Calculated properties

- MoTa (space group Fd-3m): GGA-PBEsol (remark: doubtful) average electron speed at the Fermi level 6.945 10⁵ m/s
- VPd3 (space group Pm-3m), +0.5% biaxial strain in the (001) plane: r2SCAN-L (remark: doubtful) average electron speed at the Fermi level 2.515 10⁵ m/s
- Ni2CuIn (space group P4/mmm): LDA (remark: doubtful) average electron speed at the Fermi level 4.091 10⁵ m/s
- Al2MnTa (space group P4/mmm), with the lattice vectors of VMnAl2: r²SCAN (remark: doubtful) average electron speed at the Fermi level 4.710 10⁵ m/s, isotropic shear modulus μ (Hill approximation) 96.16 GPa, modulus of elasticity (Hill average) 245.6 GPa, elastic stiffness c11 440.3 GPa, elastic stiffness c12 52.35 GPa, elastic stiffness c13 120.8 GPa
- CdPtSr2 (space group R3m): r²SCAN (remark: doubtful) average electron speed at the Fermi level 4.817 10⁵ m/s
- NbN (space group Fm-3m): HSE average electron speed at the Fermi level 10.22 10⁵ m/s, isotropic shear modulus μ (Hill approximation) 144.9 GPa, modulus of elasticity (Hill average) 381.5 GPa, elastic stiffness c11 731.0 GPa, elastic stiffness c12 153.5 GPa, elastic stiffness c44 87.81 GPa; vs experimental value: shear modulus 165 GPa (Voigt average of elastic constants measured by neutron scattering), Young's modulus 360 GPa (cubic, 298 K), C11 608 GPa (295 K, neutron scattering), C12 134 GPa (295 K, neutron scattering), C44 117 GPa (295 K, neutron scattering)
- MgAu2Al (space group Fm-3m): LDA (VWN)+SOC (remark: doubtful) average electron speed at the Fermi level 12.86 10⁵ m/s
- Ti3Sn (space group Pm-3m), +2.25% shear strain between [110] and [001]: HISS (remark: doubtful) average electron speed at the Fermi level 2.785 10⁵ m/s
- 3R-NbS2 (space group R3m): r2SCAN+D3(BJ) average electron speed at the Fermi level 2.197 10⁵ m/s
- TiRh3 (space group Pm-3m), +1.2% biaxial strain in the (110) plane: MVS average electron speed at the Fermi level 3.928 10⁵ m/s
- PtSr2Zn (space group R3m): HSE (remark: doubtful) average electron speed at the Fermi level 5.543 10⁵ m/s
- indium bismuthide (space group P4/mmm), under an applied pressure of 2 GPa: BLYP (remark: doubtful) average electron speed at the Fermi level 8.447 10⁵ m/s
- yttrium bismuthide (space group Pm-3m): MS2 (remark: doubtful) average electron speed at the Fermi level 3.491 10⁵ m/s
- Ca2In (space group I4/mmm): BEEF-vdW average electron speed at the Fermi level 5.451 10⁵ m/s
- titanium monosilicide (space group P4/mmm): GGA-PBEsol (remark: doubtful) average electron speed at the Fermi level 4.937 10⁵ m/s
- PdZr (space group P4/nmm), with the lattice vectors of NbPd: HSE (remark: doubtful) average electron speed at the Fermi level 3.842 10⁵ m/s